DFT results

Bi₂ClITe₂ (P3m1, #156) by DFT (LDA) => hole mass (harmonic mean over directions) 1.125 m_e
Rh2CuGe (Fm-3m) by DFT (LDA) => density of states within about 0.2 eV of the Fermi level 0.391 states/eV per atom, mean Fermi velocity 5.188 10⁵ m/s
intermetallic AlNi (C2/m, #12), -1.5% (001) biaxial strain by DFT-r2SCAN => longest distance from Ni to its first shell of neighbours 2.783 Å, strain normal to the (001) plane 1.035 %
S₅TaTe₃W₃ (P3m1, #156) by r²SCAN+D3(BJ) => density of states within about 0.4 eV of the Fermi level 0.210 states/eV per atom
magnesium zinc sulfide (MgZnS₂) (P1, #1), Cm-type ordering by DFT-PBEsol => calculated band gap 2.61 eV
intermetallic Ag₃InSn₂ (P6/mmm, #191) by MACE-MPA-0 (machine-learned potential) (remark: without LO-TO splitting) => top optical phonon 153 cm-1
intermetallic Cr₅Ir (P4/mmm, #123) by AM05 (remark: doubtful: the smearing may have much effect on the result) => largest spin moment on one atom 0.002 μB
zirconium platinum nickel germanide (Zr₂PtNiGe₂) (R3m, #160) by DFT-r2SCAN => energy of formation -0.98 eV/atom
CsCN (Cc), at 0.5 GPa by SOGGA => volume 29.3 Å³/atom
In₅N₂Sb₃ (Imm2, #44), +1.6% uniaxial deformation along [010], cell otherwise fixed by PET-OMAD-S (machine-learned potential) => energy relative to the unstrained cell 1.860 meV/atom, uniaxial stress, positive in tension 1.598 GPa
tantalum molybdenum oxide (Ta₂MoO₈) (Cmm2, #35), applied [010]–[001] shear of +4.5% by SCAN (remark: doubtful: the cells may differ in a second way, such as a distortion that only some of them made, so their differences needn't come from the stated change) => hole mass (harmonic mean over directions) 2.260 m_e, energy relative to the unstrained cell 2.847 meV/atom
copper nickel molybdenum oxide (Cu₂NiMoO₆) (R3, #146) by DFT-PBEsol => net moment 0.35 μB/atom
C₇H₁₀NO₅P (P1̄, #2) by r²SCAN+D3(BJ) => volume 8.9 Å³/atom; vs lab value: volume = 9.23 Å³/atom (100 K, diffraction)
intermetallic Ru₇Ni (P2/m, #10), in the unit cell of Fe₇Ni by DFT-PBEsol => density of states within about 0.2 eV of the Fermi level 1.119 states/eV per atom
Cd₅STe₅Zn (Pmm2, #25) by evGW0@r²SCAN => calculated smallest direct gap 1.669 eV, median energy of the optical transitions 5.410 eV
Fe₂NS₃ (C2/m, #12), C2/m configuration, 0% heteroatomic pairs by r²SCAN+rVV10 => density of states within about 0.4 eV of the Fermi level 0.250 states/eV per atom, spin polarisation near the Fermi level -66.92 %, largest spin moment on one atom 1.642 μB, energy relative to the Pm order 35.67 meV/atom
cobalt monogermanide (CoGe) (P6₃/mmc, #194) by PBEsol+DMFT => largest lasting moment of a d shell in the paramagnet 0.111 μB, largest instantaneous moment of a d shell 1.367 μB, mass enhancement of the quasiparticles 1.307
La2ScLuO6 (Pm), on the lattice of La2YLuO6 by DFT-r2SCAN => calculated band gap 4.22 eV
MnFe5Ga6 (Immm) by DFT-r2SCAN (remark: not the ground state) => density of states within about 0.4 eV of the Fermi level 0.544 states/eV per atom, spin polarisation near the Fermi level -35.42 %, largest spin moment on one atom 3.411 μB
Lu3IrCo2 (P-3m1) by SevenNet-0 (machine-learned potential) => bulk modulus 123 GPa
BrCl₃GaNa (Cm, #8), uniaxial strain ∥ [010]: -1.2% by DFT-PBEsol => mean electron mass 0.62 m_e
BrCdPSr (R3m, #160) by DSH => calculated smallest direct gap 2.326 eV
intermetallic BaPtCdGa₂ (I4̄m2, #119) by PET-OMat-S (machine-learned potential) (remark: without LO-TO splitting) => top optical phonon 183 cm-1
Br₂HK (I4/mcm, #140), applied [001]–[100] shear of +4.5% by optB88-vdW => mean electron mass 0.34 m_e